Computed values

| formula | symmetry | case | theory | remark | result | observed |
|---|---|---|---|---|---|---|
| ZrGeSi2O8 | P3 | at 2 GPa | DFT (r2SCAN) | - | theoretical direct gap E_g,dir 5.380 eV | - |
| Sn2Hf4SiGeO16 | Pmmm | - | DFT (PBE) | - | theoretical band gap E_g 1.9 eV | - |
| NiPtGeSi | Pm | +2% biaxial strain in the (100) plane | DFT (PBE) | - | atomic volume 15 Å3/atom | - |
| ordered Hf0.25Zr0.75O2 | Pmm2 | -0.8% uniaxial strain along [010] | DFT (PBEsol) | doubtful | harmonic mean of the directional hole effective masses 1.186 m₀ | - |
| InS | - | atomically thin sheet, -1.5% biaxial strain in its plane | PET-OMat-S (machine-learned potential) | - | lowest zone-centre optic mode frequency (negative when imaginary) 28.66 cm-1 | - |
| C | R-3m | +1% uniaxial strain along [11-20] | DFT (LDA) | - | strain energy per atom 2.736 meV per atom; σ (uniaxial, tension positive) 10.06 GPa | - |
| GaB5N3Sb3 | P3m1 | at 4.5 GPa | DFT (LDA) | - | density of states N(E) averaged over approximately E_F ± 0.4 eV 0.223 states/eV per atom | - |
| tetragonal BaC2 | I4/mmm | - | rSCAN | - | atomic volume 23 Å3/atom | - |
| Mo2AlKO8 | P-3m1 | at 1.5 GPa | DFT (PBEsol) | - | low-frequency dielectric constant 7 | - |
| ordered PtGe0.5Si0.5 | P2_1/c | - | DFT (PBE) | - | atomic volume 16 Å3/atom | - |
| ZrS2 | P-3m1 | at 3 GPa | DFT (LDA) | - | bulk modulus B 66 GPa | ZrS2 (P-3m1): bulk modulus 32.7 GPa (powder, synchrotron XRD without pressure medium) |
| PdMnGe | P-62m | spins ferromagnetic | DFT (r2SCAN) | - | enthalpy of formation -0.4 eV/atom | - |